{"compound": "AgZrZn2", "space_group": "Amm2", "method": "DFT-r2SCAN", "formation energy [eV/atom]": -0.13}
{"compound": "LaInTe2", "space_group": "R3m", "method": "DFT-HSE06", "calculated Eg [eV]": 0.58}
{"compound": "Te3SeO8", "space_group": "C2", "system": "at 8 GPa", "method": "DFT-HSE06", "remark": "without LO-TO splitting", "ω_max(Γ) [cm-1]": 855}
{"compound": "CdHgZn2Se4", "space_group": "Cm", "system": "+1% [100] uniaxial strain", "method": "DFT-r2SCAN", "lowest zone-center optical phonon frequency (negative if imaginary) [cm-1]": 23.65}
{"compound": "ScSbNi2O6", "space_group": "R3", "system": "-0.5% (11-20) biaxial strain", "method": "vdW-DF2", "remark": "not the ground state", "calculated Eg [eV]": 1.02}
{"compound": "Mg3CdSe4", "space_group": "P-43m", "method": "DFT-r2SCAN", "D_calc [g/cm^3]": 3.879, "nearest-neighbor distance averaged over all atoms [angstrom]": 2.582, "unit-cell parameter a [angstrom]": 5.987, "average nearest-neighbor distance around Mg (CN = 4) [angstrom]": 2.572, "average nearest-neighbor distance around Cd (CN = 4) [angstrom]": 2.656}
{"compound": "tetragonal hafnium oxide", "system": "+1.5% (110) biaxial strain", "method": "DFT-r2SCAN", "out-of-plane strain normal to (110) [%]": -0.600}
{"compound": "Fr2ScInI6", "space_group": "Fm-3m", "method": "r²SCAN+D3(BJ)-ATM", "mean electronic dielectric constant ε∞": 4.542, "long-wavelength index of refraction (isotropic average)": 2.131, "Δn (ne − no)": 0.000}
{"compound": "YInCu2O4", "space_group": "P-6m2", "system": "2 + 2 superlattice", "method": "DFT-PBEsol", "D_calc [g/cm^3]": 5.681, "nearest-neighbor distance averaged over all atoms [angstrom]": 1.917, "unit-cell parameter a [angstrom]": 3.421, "c-axis length [angstrom]": 22.78, "average nearest-neighbor distance around Y (CN = 6) [angstrom]": 2.242, "average nearest-neighbor distance around In (CN = 6) [angstrom]": 2.216}
{"compound": "Ba2SrAs2", "space_group": "P-3m1", "system": "ε_biax = +1.5% in the (0001) plane, all other strains zero", "method": "PET-OMAD-S (machine-learned potential)", "lowest zone-center optical phonon frequency (negative if imaginary) [cm-1]": 66.18}
{"compound": "LiTeF6", "space_group": "Fm-3m", "method": "DFT-PBEsol", "D(E) averaged from about 0.2 eV below to about 0.2 eV above EF [states/eV per atom]": 0.441, "isotropic shear modulus μ (Hill approximation) [GPa]": 12.95, "aggregate Young's modulus Y (VRH) [GPa]": 33.86, "elastic stiffness coefficient c11 [GPa]": 54.37, "elastic stiffness coefficient c12 [GPa]": 16.72, "elastic stiffness coefficient c44 [GPa]": 10.04}
{"compound": "InB4P3As2", "space_group": "Imm2", "method": "PET-OMAD-S (machine-learned potential)", "formation energy [eV/atom]": -0.07}
{"compound": "W2GaP", "space_group": "P4mm", "method": "HSEsol", "lowest zone-center optical phonon frequency (negative if imaginary) [cm-1]": 136.1}
{"compound": "phosphorus pentaselenide", "space_group": "Fdd2", "method": "MS0", "remark": "doubtful", "direction-averaged hole mass mh (harmonic mean) [mₑ]": 1.699}
{"compound": "Tl2SbBi", "space_group": "I-42d", "method": "DFT-r2SCAN", "V/N [Å³/atom]": 39.3}
{"compound": "NbAl", "space_group": "P213", "system": "in the unit cell of NbSn", "method": "DFT-HSE06", "D(E) averaged from about 0.2 eV below to about 0.2 eV above EF [states/eV per atom]": 0.744}
{"compound": "SrAgAsO4", "space_group": "Cmcm", "method": "DFT-HSE06", "unit-cell parameter a [angstrom]": 6.124, "unit-cell parameter b [angstrom]": 9.712, "c-axis length [angstrom]": 7.226, "D_calc [g/cm^3]": 5.168, "nearest-neighbor distance averaged over all atoms [angstrom]": 1.894, "average nearest-neighbor distance around As (CN = 4) [angstrom]": 1.690}
{"compound": "Ti2Te5Se", "space_group": "Pm", "method": "r²SCAN+D3(BJ)", "V/N [Å³/atom]": 26.0}
{"compound": "Mg3Hf2TiIr3Al3", "space_group": "Imm2", "system": "+0.75% (001) biaxial strain", "method": "DFT-PBEsol", "lowest zone-center optical phonon frequency (negative if imaginary) [cm-1]": 77.60}
{"compound": "Na6OSe2", "space_group": "P-3m1", "method": "r²SCAN+D4", "calculated Eg [eV]": 2.12}
{"compound": "AgCuGa2Se4", "space_group": "I-42m", "method": "DFT-PBEsol", "elastic stiffness coefficient c44 [GPa]": 32.32, "Poisson's ratio (Voigt–Reuss–Hill average)": 0.341, "vL (polycrystal) [km s⁻¹]": 4.117, "transverse elastic wave velocity in the polycrystal [km s⁻¹]": 2.022, "Debye characteristic temperature from elastic data [K]": 238.2}
{"compound": "In5GaAs3Sb3", "space_group": "P3m1", "method": "PET-MAD-S 1.6 (machine-learned potential)", "lowest zone-center optical phonon frequency (negative if imaginary) [cm-1]": 25.15, "direction-averaged lattice contribution to the thermal conductivity at 300 K [W m⁻¹ K⁻¹]": 7.308, "phonon thermal conductivity κph in the plane normal to c at 300 K [W m⁻¹ K⁻¹]": 7.689, "c-axis component of the lattice thermal conductivity tensor at 300 K [W m⁻¹ K⁻¹]": 6.546, "isotopically pure lattice thermal conductivity κ_pure at 300 K, averaged over x, y and z [W m⁻¹ K⁻¹]": 7.333}
{"compound": "Sr2IrGa", "space_group": "R3m", "method": "vdW-DF-cx", "remark": "doubtful", "average vF [10⁵ m/s]": 3.960}
{"compound": "silver metaphosphate", "space_group": "C2/m", "method": "DFT-PBEsol", "remark": "doubtful", "direction-averaged hole mass mh (harmonic mean) [mₑ]": 1.112}
{"compound": "KLi2F3", "space_group": "I4/mmm", "method": "DFT-HSE06", "formation energy [eV/atom]": -2.97}
{"compound": "Mg2Cd2HgTe5", "space_group": "R3m", "system": "at 3 GPa", "method": "DD-RSH-CAM+SOC", "calculated direct band gap [eV]": 1.549}
{"compound": "LaAuAs", "space_group": "P63/mmc", "method": "DFT-HSE06", "V/N [Å³/atom]": 23.8}
{"compound": "ScNbO4", "space_group": "Cmc21", "system": "+0.8% biaxial strain in the (001) plane", "method": "DFT-HSE06", "lowest zone-center optical phonon frequency (negative if imaginary) [cm-1]": 43.45}
{"compound": "marcasite-type FeSe2", "space_group": "Pnnm", "system": "+1% biaxial strain in the (010) plane", "method": "PET-OMAD-S (machine-learned potential)", "direction-averaged lattice contribution to the thermal conductivity at 300 K [W m⁻¹ K⁻¹]": 23.27, "isotopically pure lattice thermal conductivity κ_pure at 300 K, averaged over x, y and z [W m⁻¹ K⁻¹]": 26.99, "expt.": "unstrained FeSe2 (Pnnm): thermal conductivity 7.96 W/(m K) (polycrystal, 99.7% dense, 300 K, less the electrons' part, laser flash)"}
{"compound": "InAl2As3", "space_group": "Imm2", "system": "at 2 GPa", "method": "DFT (LDA)", "calculated direct band gap [eV]": 1.068}
{"compound": "YRhTe", "space_group": "F-43m", "method": "vdW-DF3-opt1", "V/N [Å³/atom]": 22.6}
{"compound": "Ti2Al", "space_group": "Cmcm", "method": "DFT-r2SCAN", "bulk resistivity at room temperature [micro-ohm cm]": 62.9}